First-principles data

With PET-MAD-S 1.6 (machine-learned potential), we obtain for Al2PAs (space group R3m) an elastic constant C$_{44}$ of 38.16 GPa. With PBE, we obtain for Li6GeWS8 (space group P-42m) an elastic constant C$_{44}$ of 1.63 GPa. Calculations on barium indium niobate (space group P4/mmm) with SevenNet-l3i5 (machine-learned potential) yield an elastic constant C$_{44}$ of 66.29 GPa. Calculations on Ru4Ge3Si (space group R3) with PET-MAD-S 1.6+D3(BJ) (machine-learned potential) yield an elastic constant C$_{44}$ of 59.55 GPa. With EAM (force field), we obtain for Fe$_2$CoNi$_2$ (space group I4mm) an elastic constant C$_{44}$ of 111.4 GPa, a ν$_H$ of 0.338, a speed of sound (longitudinal, polycrystalline) of 5.084 km s⁻¹, a transverse elastic wave velocity in the polycrystal of 2.514 km s⁻¹ and a Debye temperature derived from elastic moduli of 375.1 K. With PET-OMat-S (machine-learned potential), we obtain for TaMn6Al3As3 (space group P-6m2) an elastic constant C$_{44}$ of 78.36 GPa, a ν$_H$ of 0.207, a speed of sound (longitudinal, polycrystalline) of 5.800 km s⁻¹, a transverse elastic wave velocity in the polycrystal of 3.524 km s⁻¹ and a Debye temperature derived from elastic moduli of 480.9 K. With PBE, we obtain for rhodium metal an elastic constant C$_{44}$ of 185.9 GPa, a ν$_H$ of 0.251, a speed of sound (longitudinal, polycrystalline) of 6.173 km s⁻¹, a transverse elastic wave velocity in the polycrystal of 3.562 km s⁻¹ and a Debye temperature derived from elastic moduli of 487.9 K. Experiment gives it a C44 of 184.1 GPa (single crystal, 300 K), a Poisson's ratio of 0.26 (fcc), a longitudinal speed of sound of 6190 m/s, a transverse speed of sound of 3.64 km/s and a Debye temperature of 480 K (fcc). With PET-OMAD-S (machine-learned potential), we obtain for greenockite (cadmium sulphide) an elastic constant C$_{44}$ of 14.49 GPa, a ν$_H$ of 0.374, a speed of sound (longitudinal, polycrystalline) of 4.121 km s⁻¹, a transverse elastic wave velocity in the polycrystal of 1.851 km s⁻¹ and a Debye temperature derived from elastic moduli of 213.3 K. As measured, it has a C44 of 14.7 GPa (hexagonal, single crystal, 293 K, ultrasonic), a Poisson's ratio of 0.38 (hexagonal, polycrystal, 293 K), a longitudinal speed of sound of 4.24 km/s (wurtzite), a transverse speed of sound of 1.84 km/s (wurtzite) and a Debye temperature of 216 K (calorimetric, low-temperature limit, T = 0; Mn impurity present). With PET-OMAD-S (machine-learned potential), we obtain for vanadium nitride (space group P6$_3$/mmc) an elastic constant C$_{44}$ of 263.6 GPa, a ν$_H$ of 0.210, a speed of sound (longitudinal, polycrystalline) of 9.915 km s⁻¹, a transverse elastic wave velocity in the polycrystal of 6.008 km s⁻¹ and a Debye temperature derived from elastic moduli of 972.5 K. In experiments on VN (B1, Fm-3m), the Debye temperature is 420 K (calorimetric, computed per mole of metal atoms, not per mole of all atoms, low-temperature specific heat). In experiments on VN (Fm-3m), the Poisson's ratio is 0.256 (film, VRH average of measured elastic constants). With PBEsol, we obtain for B2 AuZn an elastic constant C$_{44}$ of 59.20 GPa and a ν$_H$ of 0.423. Measurements on it find a C44 of 66.6 GPa (single crystal, 0 K, resonant ultrasound spectroscopy). With EAM (force field), we obtain for Co$_2$PtNi (space group P4/mmm) an elastic constant C$_{44}$ of 91.06 GPa, a ν$_H$ of 0.366, a speed of sound (longitudinal, polycrystalline) of 4.571 km s⁻¹, a transverse elastic wave velocity in the polycrystal of 2.102 km s⁻¹ and a Debye temperature derived from elastic moduli of 310.4 K. With PET-OMat-S (machine-learned potential), we obtain for Sn2RbAsBr2 (space group P-6m2) an elastic constant C$_{44}$ of 13.07 GPa, a ν$_H$ of 0.318, a speed of sound (longitudinal, polycrystalline) of 2.889 km s⁻¹, a transverse elastic wave velocity in the polycrystal of 1.492 km s⁻¹ and a Debye temperature derived from elastic moduli of 154.4 K. Calculations on CsSnClI2 (space group P4/mmm) with MACE-MPA-0 (machine-learned potential) yield an elastic constant C$_{44}$ of 5.81 GPa. With PET-OMat-S (machine-learned potential), we obtain for Ca$_2$Cd$_2$AlAs (space group P$\bar{6}$) an elastic constant C$_{44}$ of 33.12 GPa. With PET-OMat-S (machine-learned potential), we obtain for Ba$_2$LaRu$_3$O$_9$ (space group P$\bar{3}$m1) an elastic constant C$_{44}$ of 48.32 GPa, a ν$_H$ of 0.344, a speed of sound (longitudinal, polycrystalline) of 5.657 km s⁻¹, a transverse elastic wave velocity in the polycrystal of 2.762 km s⁻¹ and a Debye temperature derived from elastic moduli of 392.1 K. With r2SCAN, we obtain for cubic rhenium trioxide an elastic constant C$_{44}$ of 71.92 GPa, a ν$_H$ of 0.283, a speed of sound (longitudinal, polycrystalline) of 7.727 km s⁻¹, a transverse elastic wave velocity in the polycrystal of 4.253 km s⁻¹ and a Debye temperature derived from elastic moduli of 595.0 K. Measurements on it find a C44 of 68 GPa (ReO3 type, single crystal, 303 K, free vibration resonance), a Poisson's ratio of 0.212 (cubic, 300 K, Hill average from single-crystal elastic constants, ultrasonic pulse) and a Debye temperature of 327 K (cubic ReO3 type, calorimetric, specific heat). Calculations on Co$_6$PtNi (space group P$\bar{6}$m2) with EAM (force field) yield an elastic constant C$_{44}$ of 66.70 GPa, a ν$_H$ of 0.349, a speed of sound (longitudinal, polycrystalline) of 5.059 km s⁻¹, a transverse elastic wave velocity in the polycrystal of 2.433 km s⁻¹ and a Debye temperature derived from elastic moduli of 362.4 K. With MEAM (force field), we obtain for Co6Pd (space group P-3m1) an elastic constant C$_{44}$ of 82.31 GPa. With GFN1-xTB (tight binding), we obtain for tin (space group P6$_3$/mmc) an elastic constant C$_{44}$ of 17.51 GPa, a ν$_H$ of 0.351, a Vickers hardness (empirical model) of 2.900 GPa, a speed of sound (longitudinal, polycrystalline) of 3.830 km s⁻¹, a transverse elastic wave velocity in the polycrystal of 1.833 km s⁻¹ and a Debye temperature derived from elastic moduli of 188.5 K. Experimentally, Sn (I41/amd) has a Poisson's ratio of 0.33 (293 K, annealed) and a longitudinal speed of sound of 3.32 km/s (polycrystal, 295 K). Experimentally, Sn (bct, I41/amd) has a Vickers hardness of 5 kgf/mm² (annealed). Experimentally, Sn (phase not stated) has a Debye temperature of 200 K (low-temperature limit). Experimentally, Sn (β-Sn (white), I41/amd) has a transverse speed of sound of 1650 m/s (293 K). Calculations on lithium indium oxide (space group R$\bar{3}$m) with MACE-MPA-0 (machine-learned potential) yield an elastic constant C$_{44}$ of 29.48 GPa, a ν$_H$ of 0.302, a speed of sound (longitudinal, polycrystalline) of 5.172 km s⁻¹, a transverse elastic wave velocity in the polycrystal of 2.752 km s⁻¹ and a Debye temperature derived from elastic moduli of 407.9 K. With MACE-MPA-0 (machine-learned potential), we obtain for TaVMo (space group P3m1) an elastic constant C$_{44}$ of 95.25 GPa, a ν$_H$ of 0.383, a speed of sound (longitudinal, polycrystalline) of 5.319 km s⁻¹, a transverse elastic wave velocity in the polycrystal of 2.319 km s⁻¹ and a Debye temperature derived from elastic moduli of 310.4 K. With LAK, we obtain for face-centered cubic ruthenium an elastic constant C$_{44}$ of 219.2 GPa, a ν$_H$ of 0.254, a speed of sound (longitudinal, polycrystalline) of 6.484 km s⁻¹, a transverse elastic wave velocity in the polycrystal of 3.725 km s⁻¹ and a Debye temperature derived from elastic moduli of 509.3 K. In experiments on Ru (P63/mmc), the transverse speed of sound is 3.93 km/s (single crystal, 295 K). In experiments on Ru (hcp, P63/mmc), the Poisson's ratio is 0.25 (298 K, annealed) and the longitudinal speed of sound is 6530 m/s (293 K). In experiments on Ru (hexagonal, P63/mmc), the Debye temperature is 600 K (approximate). Calculations on In$_2$Al$_5$As$_5$Sb$_2$ (space group R3m) with PET-OMat-S (machine-learned potential) yield an elastic constant C$_{44}$ of 26.82 GPa. Calculations on CoZnO$_2$ (space group P3m1) with rigid-ion Morse (force field) (remark: not the ground state) yield an elastic constant C$_{44}$ of 41.37 GPa.